Computed values

crystal & symmetry & method & volume [Å³/atom] & lab value \\
\hline
orthorhombic FeAlO$_{3}$ & - & r²SCAN+U & 10 & volume 9.85 Å³/atom (298 K, diffraction) \\
tetragonal Ba$_{3}$Ru$_{2}$P$_{4}$ & P4$_{1}$2$_{1}$2, tetragonal & r2SCAN & 27 & - \\
monoclinic SrSbAs$_{2}$ & C2/m, monoclinic & r²SCAN+rVV10 & 27 & - \\
monoclinic Sc$_{2}$Pd$_{5}$Bi$_{3}$ & C2/c, monoclinic & r²SCAN+rVV10 & 20 & - \\
CoTa2O7 & I-4m2 & r2SCAN & 13 & - \\
triclinic Ag$_{2}$GaBO$_{4}$ & P-1, triclinic & r2SCAN & 11 & - \\
tetragonal CaTi$_{2}$O$_{4}$ & I4$_{1}$/a, tetragonal & r²SCAN+U & 13 & CaTi2O4 (Cmcm): volume 10.87 Å³/atom (diffraction) \\
orthorhombic MoMnSb$_{2}$ & Pnnm, orthorhombic & r²SCAN+rVV10 & 20 & - \\
tetragonal Ba$_{2}$Mn$_{3}$Sb$_{2}$O$_{2}$ & I4/mmm, tetragonal & r2SCAN & 22 & - \\
nitratine (sodium nitrate) & - & r2SCAN & 12 & volume 12.48 Å³/atom (293 K, diffraction) \\
NbInSn & P4/nmm & r2SCAN & 22 & - \\
hexagonal FeRu$_{3}$ & P6$_{3}$/mmc, hexagonal & r2SCAN & 13 & - \\